half-Heusler TaRuSb by r²SCAN → lattice constant a 6.154 Å; vs experiment: a = 6.135 Å (experimental value quoted from Evers et al.)
rutile-type SiO₂, (001) surface plane, d_slab = 12.1 Å by HSE06 → calculated direct band gap 4.434 eV; vs experiment: bulk SiO2 (P42/mnm): optical gap = 8.75 eV (single crystal, 290 K, optical absorption threshold)
Si₃C [P3m1], neutral Si-site vacancy (VSi) (site 1 of 9), 36-atom supercell by r2SCAN+rVV10 → mean density of states in a window of roughly ±0.4 eV centred on E_F 0.142 states/eV per atom
Na2CdSnSe4 [C2/m] by PET-OMat-S (machine-learned potential) → B_0 35 GPa
In₂BAs₃ [P3m1], Sn on the B site (SnB), 1 in every 4, with +3% equibiaxial strain parallel to (0001) in the ordered crystal's frame by revPBE (remark: doubtful: it includes the strain energy of another functional's geometry) → substitution energy -2.35 eV
2H-TaS2 [P63/mmc] by vdW-DF-cx → mean density of states in a window of roughly ±0.2 eV centred on E_F 0.760 states/eV per atom
SrCu2S2 [I4/mmm], (101) surface, 10.7 Å film by r2SCAN+D3(BJ)-ATM → E_vac − E_CBM 3.50 eV
LaYO₃ [P2₁/m], (010) surface plane, d_slab = 7.5 Å by SevenNet-0 (machine-learned potential) → surface energy per unit area 0.98 J/m^2
Ca₂WN₂ [C2/m], (010) surface plane, d_slab = 10.3 Å by RPBE → vacuum work function 2.16 eV
HfZrS4 [C2/m], sheet, 1 layer by HSE06@PBE → calculated direct band gap 2.209 eV
Zr₂Rh₂BiSb [R3m], (11-20) surface plane, d_slab = 6.8 Å by PBE → surface energy per unit area 1.44 J/m^2
MnZn [Pm-3m], (110) surface plane, d_slab = 4.2 Å by WC (remark: doubtful: it includes the strain energy of another functional's geometry) → surface energy per unit area 1.86 J/m^2
ordered Sc₀.₅Ga₀.₅N [P3m1], (11-20) surface plane, d_slab = 6.7 Å by PET-OMAD-S (machine-learned potential) → surface energy per unit area 1.42 J/m^2
soda niter (NaNO₃), Li on the Na site (LiNa), 1/8 substitution by PBEsol → substitution energy -0.06 eV
ordered In₀.₇₅Ga₀.₂₅N [Pm], neutral N-site vacancy (VN) (site 3 of 8), supercell size: 32 atoms, reference: pure elements by PET-OMat-S (machine-learned potential) → formation energy E_f 1.82 eV
ordered In₀.₅Ga₀.₂₅Al₀.₂₅P [P3m1] by PBE → lattice constant a 4.041 Å, lattice constant c 13.34 Å, volumetric mass density 3.963 g/cm^3, average distance from each atom to its closest neighbor 2.449 Å, separation of the closest pair of atoms 2.381 Å